Calculated properties

cubic Al2Pd [Fm-3m]
functional: GGA-PBEsol
DOS near EF (about ±0.2 eV): 0.389 states/eV per atom
⟨vF⟩: 10.46 10⁵ m/s

BiSbSe3, two-dimensional crystal
functional: GGA-PBEsol
ionization potential: 5.62 eV

alpha-PbCsBr3, +1.6% uniaxial strain along [111]
functional: GLLB-SC
hole effective mass mh* harmonically averaged over directions: 0.203 m_e
expt.: unstrained PbCsBr3 (Pnma): hole mass = 0.26 m_e (angle-resolved photoelectron spectroscopy)

monoclinic CoFeB2 [P21/m], -2% biaxial strain in the (100) plane
functional: GGA-PBEsol
total magnetic moment per atom: 0.24 Bohr magnetons per atom

BiCl3, sheet, on the lattice of YCl3
functional: HSEsol
electron affinity: 4.01 eV

tetragonal CuNa3O3 [P42/mnm], +1.5% biaxial strain in the (110) plane, other dimensions held
functional: GGA-PBEsol
strain energy: 2.202 meV atom⁻¹
mean in-plane stress σ∥ (positive = tensile): 1.982 GPa

Fe3Co8Pd [P2/m]
functional: GGA-PBE
total magnetic moment per atom: 1.73 Bohr magnetons per atom

monoclinic CuIrMn2 [C2/m], on the lattice of Mn2IrPd
functional: GGA-PBE
maximum local spin moment: 3.122 μ_B

Hf4N3 [I4/mmm], -1% biaxial strain in the (001) plane
functional: r²SCAN
a-axis length: 4.470 Å
c: 9.152 Å
calculated density: 13.73 g/cm^3
average nearest-neighbour interatomic distance: 2.217 Å
min. Hf–1NN distance: 2.193 Å
distance from hafnium to the furthest atom in its first coordination sphere: 2.288 Å

monoclinic SnGeBi2Te5 [Cm], +3.6% uniaxial strain along [100]
functional: GGA-PBEsol
strain energy: 6.287 meV atom⁻¹
uniaxial stress (tension positive): 1.712 GPa

orthorhombic Mo2WTaSi8 [Pmmm], +1.5% biaxial strain in the (100) plane, other dimensions held
functional: r²SCAN
computed band gap Eg: 0.00 eV

BiAlO3 [R3m], on the lattice of BiFeO3
functional: GGA-PBEsol
computed band gap Eg: 2.72 eV